Simulation summary

Task: estimate the SOGGA result for rhombohedral DyRbO2 (R-3m).
Answer: mean density of states in a window of roughly ±0.2 eV centred on EF 1.270 states/eV per atom, mean Fermi speed 0.464 10⁵ m/s, DOS spin polarization near EF -100 % and maximum site-projected spin moment 4.812 μ_B

Q: What does r2SCAN give for TiNi6Ga (P4/mmm)?
A: The mean density of states in a window of roughly ±0.4 eV centred on EF is 0.750 states/eV per atom.

Q: What does r2SCAN give for orthorhombic VBiO4 (Pbcn)?
A: The average volume per atom is 13.3 Å3/atom.
Experiment gives it a volume of 13.44 Å³/atom (diffraction).

Q: What does AM05 give for vanadium on the Ru site in modified-fluorite RuO2 (1 of 8 replaced)?
A: The substitution energy is -3.21 eV.

Q: What does HSE06 give for triclinic SnLiRbBrCl5 (P1)?
A: The average volume per atom is 31.4 Å3/atom.

Task: estimate the r2SCAN result for Sb substituting for S in UPS (P4/nmm) (25% Sb) (remark: doubtful: the cell isn't fully relaxed).
Answer: mean density of states in a window of roughly ±0.4 eV centred on EF 0.826 states/eV per atom, DOS spin polarization near EF 78.41 %, total magnetic moment per cell 8.978 μ_B and maximum site-projected spin moment 2.332 μ_B

Q: What does TM give for a (100) film of Ca4GeS5 (around 9 Å in thickness, indices relative to the ordered structure's axes, outermost Ca exchanged for Cd)?
A: The E_vac − E_CBM is 3.63 eV.

Q: What does r2SCAN give for S on the N site (site 5 of 5) in monoclinic Ga2In3Sc3N8 (C2/m) (1 of 24 replaced)?
A: The cell parameter a is 10.12 angstrom, the lattice parameter b is 4.589 angstrom, the cell parameter along the c axis is 9.062 angstrom, the mean dopant–neighbour distance over the 6 closest atoms is 2.476 angstrom and the per-atom volume change ΔV/V0 is 3.090 %.

Task: estimate the PBEsol result for a (11-20)-oriented surface of trigonal MnScCsBr6 (P312) (film 3.4 angstroms in thickness).
Answer: magnetic moment 0.56 μ_B/atom

Q: What does PBEsol give for a (101)-oriented surface of tetragonal Mo4VGe3 (I4/mcm) (film 10.9 angstroms in thickness)?
A: The surface energy σ is 2.11 J/m^2.

Task: estimate the HSE06 result for a (001)-oriented surface of tetragonal La2Sb (P4/nmm) (film 9.0 angstroms in thickness).
Answer: mean density of states in a window of roughly ±0.2 eV centred on EF 1.072 states/eV per atom

Q: What does r2SCAN give for a (0001)-oriented surface of trigonal Rh2Sc3 (P-3m1) (film 5.5 angstroms in thickness)?
A: The mean density of states in a window of roughly ±0.2 eV centred on EF is 0.673 states/eV per atom.

Q: What does r2SCAN give for a (010)-oriented surface of monoclinic Y2Fe2CSn2 (C2/m) (film 4.1 angstroms in thickness)?
A: The mean density of states in a window of roughly ±0.2 eV centred on EF is 0.647 states/eV per atom.

Task: estimate the r2SCAN result for a (110) film of Al2MnV (approximately 12 Å thick, with Si on the outermost Al sites) (remark: doubtful).
Answer: magnetic moment 0.14 μ_B/atom

Task: estimate the HISS result for In on the Al site (site 2 of 3) in orthorhombic Al4Ag3AuSr2 (C222) (1 of 12 replaced).
Answer: mean density of states in a window of roughly ±0.4 eV centred on EF 0.375 states/eV per atom

Q: What does sX-LDA give for W on the Ga site in GaSb (1 of 16 replaced) (remark: doubtful: the k-mesh, or the interpolation on it, may be too coarse)?
A: The computed widest band gap in the vicinity of the Fermi level is 0.464 eV, the total magnetic moment per cell is 3 μ_B and the maximum site-projected spin moment is 1.816 μ_B.
When undoped GaSb (F-43m) is measured, the band gap is 0.67 eV (direct).

Task: estimate the PBEsol result for monoclinic Al8CuRh2 (C2/m).
Answer: average volume per atom 14.9 Å3/atom

Task: estimate the PET-MAD-S 1.6+D3(BJ) (machine-learned potential) result for monoclinic InCuSrSe3 (P21/m).
Answer: average volume per atom 23.9 Å3/atom

Q: What does HSE06+D3(BJ) give for trigonal Hf4S3Se5 (P3m1)?
A: The computed widest band gap in the vicinity of the Fermi level is 1.074 eV and the computed energy gap between occupied and unoccupied states is 1.074 eV.

Q: What does r2SCAN give for the (110) surface of MgZnTe2 (I-42d) (11.1 Å film)?
A: The VBM depth below vacuum is 5.75 eV.

Q: What does rVV10 give for monoclinic Pt2SSe2Te (Cm)?
A: The mean density of states in a window of roughly ±0.4 eV centred on EF is 0.285 states/eV per atom.

Task: estimate the SG4 result for monoclinic PdPtBa2 (P21/m).
Answer: polycrystalline shear modulus in the Voigt-Reuss-Hill approximation 16.69 GPa, Young's modulus (Voigt–Reuss–Hill average) 43.81 GPa, isotropic Poisson ratio (VRH) 0.313, polycrystalline longitudinal elastic wave velocity vl 2.697 km s⁻¹, polycrystalline transverse sound velocity 1.408 km s⁻¹ and Debye characteristic temperature from elastic data 153.7 K

Task: estimate the HSE06 result for the (110) surface of LiYS2 (I41/amd) (9.5 Å film).
Answer: computed energy gap 2.67 eV

Q: What does HSE06 give for a neutral Se vacancy (site 1 of 3) in rhombohedral Y4SrSe5 (R-3m) (30-atom simulation cell, with respect to the elemental phases) (remark: doubtful: it includes the strain energy of another functional's geometry)?
A: The E_f is 4.08 eV.